Simulation summary

Calculations on Ni<sub>2</sub>PdCo<sub>7</sub> (space group P3m1) with r²SCAN yield a volume of 11 Å^3/atom.
In experiments on unstrained ZnSnAs2 (I-42d), the volume is 25.04 Å³/atom (diffraction). With r²SCAN, we obtain for chalcopyrite zinc tin arsenide (uniaxial strain ∥ [110]: +1.6%) a volume of 25 Å^3/atom.
Calculations on FeO<sub>4</sub> (space group I-42m) with rev-vdW-DF2 yield a volume of 14 Å^3/atom.
In the lab, unstrained AuCs3Ge4 (Pmmn) shows a volume of 35.69 Å³/atom (diffraction). Calculations on AuCs<sub>3</sub>Ge<sub>4</sub> (space group Pmmn) (uniaxial strain ∥ [010]: -1.5%) with r²SCAN yield a volume of 36 Å^3/atom.
In experiments on unstrained CdSe (P63mc), the volume is 28.05 Å³/atom (diffraction). With SCAN, we obtain for zincblende cadmium selenide (space group F-43m) ((110) in-plane biaxial strain of +1.6%) a volume of 29 Å^3/atom.
With PBEsol, we obtain for GaLi<sub>2</sub>Ba (space group R-3m) a volume of 26 Å^3/atom.
With r²SCAN, we obtain for Cd<sub>4</sub>MgSSe<sub>4</sub> (space group R3m) a volume of 28 Å^3/atom.
When Cs2TeCl6 (Fm-3m) is measured, the volume is 31.65 Å³/atom (diffraction). Calculations on vacancy-ordered double perovskite cesium tellurium chloride with LDA yield a volume of 28 Å^3/atom.
As measured, USbSe (P4/nmm) has a volume of 25.20 Å³/atom (diffraction). Calculations on USbSe (space group P4/nmm) with PET-OMat-S (machine-learned potential) yield a volume of 25 Å^3/atom.
Calculations on Pt<sub>4</sub>NdBa (space group F-43m) with MACE-MPA-0 (machine-learned potential) yield a volume of 21 Å^3/atom.
Experimentally, unstrained GaAgP2Se6 (P-31c) has a volume of 23.44 Å³/atom (diffraction). Calculations on GaAgP<sub>2</sub>Se<sub>6</sub> (space group P-31c) ((0001) in-plane biaxial strain of +1%) with HSE06+D3 yield a volume of 24 Å^3/atom.
Calculations on AgAuO2 (space group Cmcm) with MACE-MPA-0 (machine-learned potential) yield a volume of 16 Å^3/atom.